Simulation summary

mercury lead selenide (HgPbSe₂) (P4̄m2) was studied in TM, where its theoretical minimum direct band gap equals 0.693 eV.

Within r²SCAN, yttrium silver oxide (YAgO₃) (R3̄c) is found to have a cell volume per atom of 12.5 Å3/atom.

Mn₂Ir₂Co₂GaSi (P4̄m2) was studied in DFT-LDA, where its ΔE_f equals -0.30 eV per atom.

Within HSE06+D3, gallium sulfide (GaS) (R3̄m) is found to have a theoretical minimum direct band gap of 2.683 eV and a hole effective mass (harmonic mean over directions) of 0.521 m_e. Experimentally, GaS (3-layer polytype, R-3m) has a band gap of 2.55 eV (film, room-temperature photoluminescence).

Sr₂AgBi intermetallic (P4/mmm) (P4/mmm site ordering, fraction of unlike pairs = 33%) was studied in r²SCAN, where its ρ equals 6.258 g/cm3 and its average nearest-neighbor distance ⟨d_NN⟩ equals 3.483 Å.

NbS (P-6m2) (+2.25% biaxial strain in the (0001) plane, other dimensions held) was studied in WC, where its theoretical electronic band gap equals 0.00 eV.

KAg₂PO₄ (I4̄2m) was studied in r²SCAN, where its cell volume per atom equals 14.3 Å3/atom.

C₁₄H₁₄Cl₂HgN₂O (P1̄) was studied in r²SCAN (remark: doubtful), where its hole effective mass (harmonic mean over directions) equals 3.084 m_e.

Within PBEsol+D3(BJ), chalcopyrite MgSiP₂ is found to have a conduction-band effective mass of 0.34 m_e.

GeI₃ (R3̄) ((101̄0)-plane biaxial strain: +3%) was studied in HSE06+D3, where its cell volume per atom equals 49.0 Å3/atom.

Within SevenNet-0 (machine-learned potential), Co3Al4 (I4/mmm) (+0.75% biaxial strain in the (001) plane) is found to have an E(ε) − E(0) of 0.783 meV per atom and a mean biaxial stress (tension positive) of 1.393 GPa.

Within HSE, Ti8Si2C3N (Cm) (+4.5% shear strain between [001] and [010]) is found to have a theoretical electronic band gap of 0.00 eV.

Within DFT-LDA, an isolated sheet of InGa₂TeSe₂ is found to have a hole effective mass (harmonic mean over directions) of 0.218 m_e.

Within MACE-MPA-0 (machine-learned potential), Mn2GaAl (P4/mmm) (remark: without LO-TO splitting) is found to have a highest optical phonon frequency at Γ of 264 cm-1.

Within vdW-DF3-opt1, Ag₂HgSiSe₃Te (Cm) ((010)-plane biaxial strain: +1.5%) is found to have a DOS within ~0.2 eV of E_F of 0.067 states/eV per atom.

Within rVV10, RuOCl₂ (Immm) (pressurized to 2 GPa) is found to have a DOS within ~0.2 eV of E_F of 0.262 states/eV per atom and a Fermi-surface average of v_F of 6.797 10⁵ m/s.

Within r²SCAN, Mn₅Fe intermetallic (Cm) ((100)-plane biaxial strain: -1.6%) is found to have a cell parameter a of 9.071 Å, a unit-cell edge length b of 2.410 Å, a c lattice constant of 5.719 Å, a ρ of 9.043 g/cm3, an average nearest-neighbor distance ⟨d_NN⟩ of 2.378 Å and a shortest Mn–neighbor distance in the first coordination shell of 2.365 Å.

Within MS-PBEl, vanadium ruthenium oxide (VRu₃O₈) (C2/m) (pressurized to 5 GPa) (remark: doubtful: it relaxed to a cell whose proportions differ from the given one's by over 8%) is found to have a theoretical electronic band gap of 0.00 eV.

SrPbZrVO₆ (F4̄3m) was studied in TPSS, where its theoretical electronic band gap equals 0.00 eV.

TaCo₃ intermetallic (I4/mmm) was studied in PET-OMat-S (machine-learned potential), where its energy relative to the R3̄m phase equals 45.63 meV per atom.

Li₄NI (P4/nmm) was studied in HSE06+D3(BJ), where its conduction-band effective mass equals 0.43 m_e.

Within GGA-PBEsol, Li₃PO₄ (Pnma) ((010)-plane biaxial strain: +3%) is found to have an E(ε) − E(0) of 6.192 meV per atom and a mean biaxial stress (tension positive) of 3.366 GPa.

tin bismuth telluride (SnBiTe₃) (R3̄) was studied in HSE06+D3(BJ), where its theoretical minimum direct band gap equals 0.432 eV.

Within vdW-DF-cx, W₃Cu₂Al₄ intermetallic (C2/m) is found to have a DOS within ~0.2 eV of E_F of 0.608 states/eV per atom.

Within PET-OMat-S (machine-learned potential), AlB2-type CrB₂ is found to have a c44 of 167.7 GPa, a Poisson's ratio (Hill) of 0.251, a polycrystalline P-wave velocity of 9.492 km/s, a v_t (polycrystal) of 5.473 km/s and a Θ_D (elastic) of 922.0 K. In experiments on it, the C44 is 143.1 GPa (single crystal, 300 K, rectangular parallelepiped resonance), the Poisson's ratio is 0.206 (single crystal, 300 K, rectangular parallelepiped resonance) and the Debye temperature is 726 K.

Within rVV10, CS2 (P42/mnm) is found to have a conduction-band effective mass of 1.02 m_e.

mercury zinc sulfide (Hg₂Zn₅S₇) (I4̄m2) was studied in Stillinger-Weber (force field), where its arithmetic mean of the Voigt and Reuss shear moduli equals 21.73 GPa, its VRH-averaged elastic modulus E equals 59.49 GPa, its c11 equals 112.9 GPa, its c12 equals 53.54 GPa, its c13 equals 61.75 GPa and its c33 equals 100.3 GPa.

Within mTASK, Co₃Ni intermetallic (P6̄m2) (pressurized to 8 GPa) is found to have a DOS within ~0.2 eV of E_F of 0.639 states/eV per atom, a Fermi-surface average of v_F of 4.427 10⁵ m/s, a spin polarization around the Fermi energy of -65.61 % and a largest local spin magnetic moment μ_spin of 1.880 μB.

Within SOGGA, RuNiPtAl intermetallic (F4̄3m) is found to have a DOS within ~0.2 eV of E_F of 1.434 states/eV per atom and a Fermi-surface average of v_F of 1.645 10⁵ m/s.

CsKTeSe (P3m1) was studied in HSE, where its conduction-band effective mass equals 0.36 m_e.

Within SevenNet-l3i5 (machine-learned potential), molybdenum carbide (Mo₆C₅) (C2/m) is found to have an arithmetic mean of the Voigt and Reuss shear moduli of 69.53 GPa, a VRH-averaged elastic modulus E of 190.9 GPa, a Poisson's ratio (Hill) of 0.373, a polycrystalline P-wave velocity of 6.350 km/s, a v_t (polycrystal) of 2.859 km/s and a Θ_D (elastic) of 428.0 K.

cesium iridium fluoride (Cs₂IrF₆) (Fm3̄m) ((111)-plane biaxial strain: +3%) was studied in GGA-PBEsol, where its DOS within ~0.2 eV of E_F equals 0.909 states/eV per atom, its spin polarization around the Fermi energy equals -99.54 %, its largest local spin magnetic moment μ_spin equals 0.490 μB, its E(ε) − E(0) equals 2.364 meV per atom and its mean biaxial stress (tension positive) equals 0.611 GPa.